Simulation summary

According to r2SCAN meta-GGA, Y2MoO3(SeO3)3 in P-1 has a shear modulus of 42 GPa and an elastic modulus of 108 GPa.
According to r2SCAN meta-GGA, Ti2AuAl in P4/mmm has a shear modulus of 62 GPa and an elastic modulus of 163 GPa.
According to r2SCAN meta-GGA, HgBeSi2N4 in I-4 has a shear modulus of 116 GPa and an elastic modulus of 291 GPa.
According to r2SCAN meta-GGA, Ca3Ni4Si4 in I-43m has a shear modulus of 55 GPa and an elastic modulus of 140 GPa.
According to r²SCAN+rVV10, CsTmCdSe3 in Cmcm has a shear modulus of 19 GPa and an elastic modulus of 47 GPa.
At the r2SCAN meta-GGA level, Ti3Co2In3 in P-62m shows a shear modulus of 73 GPa and an elastic modulus of 183 GPa.
According to r²SCAN+rVV10, TlTa2S4 in P-6m2 has a shear modulus of 32 GPa and an elastic modulus of 81 GPa.
At the r²SCAN+U level, Rb2LiFeF6 in Fm-3m shows a shear modulus of 23 GPa and an elastic modulus of 59 GPa.
According to r2SCAN meta-GGA, PdSbO4 in Cmmm has a shear modulus of 65 GPa and an elastic modulus of 176 GPa.
At the r2SCAN meta-GGA level, Sc3Ni2Al4 in P-6 shows a shear modulus of 60 GPa and an elastic modulus of 152 GPa.
According to r2SCAN meta-GGA, Cd2ZnTe2Se in Cmc21 has a shear modulus of 17 GPa and an elastic modulus of 46 GPa.
According to r²SCAN+rVV10, Zn2GaPN4 in I-4 has a shear modulus of 110 GPa and an elastic modulus of 279 GPa.
According to r2SCAN meta-GGA, CeAsS in Pnma has a shear modulus of 48 GPa and an elastic modulus of 118 GPa.
According to r²SCAN+rVV10, Ag16Zn8FeSn7Te8S24 in Cm has a shear modulus of 16 GPa and an elastic modulus of 44 GPa.
According to r²SCAN+rVV10, WGa15Ge4Sb8Te4 in Cm has a shear modulus of 27 GPa and an elastic modulus of 70 GPa.
According to r2SCAN meta-GGA, Ba8Nb7ReO28 in Cm has a shear modulus of 13 GPa and an elastic modulus of 37 GPa.
At the r2SCAN meta-GGA level, quaternary Heusler MnCoRhSn shows a shear modulus of 76 GPa and an elastic modulus of 197 GPa.
According to r²SCAN+rVV10, Ag2GaAlTe4 in I-4 has a shear modulus of 17 GPa and an elastic modulus of 46 GPa.
According to r²SCAN+rVV10, ScOsB2 in Pnma has a shear modulus of 142 GPa and an elastic modulus of 357 GPa.
At the r2SCAN meta-GGA level, Ra3WN4 in Pbca shows a shear modulus of 19 GPa and an elastic modulus of 51 GPa.
According to r²SCAN+U+rVV10, Cu3VO6 in Cmc21 has a shear modulus of 32 GPa and an elastic modulus of 82 GPa.
According to r2SCAN meta-GGA, FeCo3Ni3 in R3 has a shear modulus of 95 GPa and an elastic modulus of 247 GPa.
At the r2SCAN meta-GGA level, ErPt in Pnma shows a shear modulus of 38 GPa and an elastic modulus of 103 GPa.
At the r2SCAN meta-GGA level, Zr15RuO32 in P1 shows a shear modulus of 112 GPa and an elastic modulus of 288 GPa.
At the r2SCAN meta-GGA level, Hf2Ga2Al in Fdd2 shows a shear modulus of 79 GPa and an elastic modulus of 197 GPa.
Experiment gives Ga2Se3 (F-43m) a Young's modulus of 60.5 GPa (Berkovich nanoindentation). At the r²SCAN+rVV10 level, Ga2Se3 (gallium(III) selenide) in P-3m1 shows a shear modulus of 18 GPa and an elastic modulus of 46 GPa.
At the r2SCAN meta-GGA level, Ta2Ga in I4/mcm shows a shear modulus of 132 GPa and an elastic modulus of 325 GPa.
According to r²SCAN+rVV10, Cd2Zn2Te3Se in C2 has a shear modulus of 19 GPa and an elastic modulus of 51 GPa.
According to r²SCAN+rVV10, La4Mg in I4/mmm has a shear modulus of 19 GPa and an elastic modulus of 47 GPa.
At the r2SCAN meta-GGA level, SrCa2As2 in P-3m1 shows a shear modulus of 23 GPa and an elastic modulus of 58 GPa.
At the r²SCAN+rVV10 level, ordered GeTe0.5S0.5 in P21/m shows a shear modulus of 22 GPa and an elastic modulus of 53 GPa.
At the r²SCAN+rVV10 level, Mg2HgS3 in Cc shows a shear modulus of 18 GPa and an elastic modulus of 49 GPa.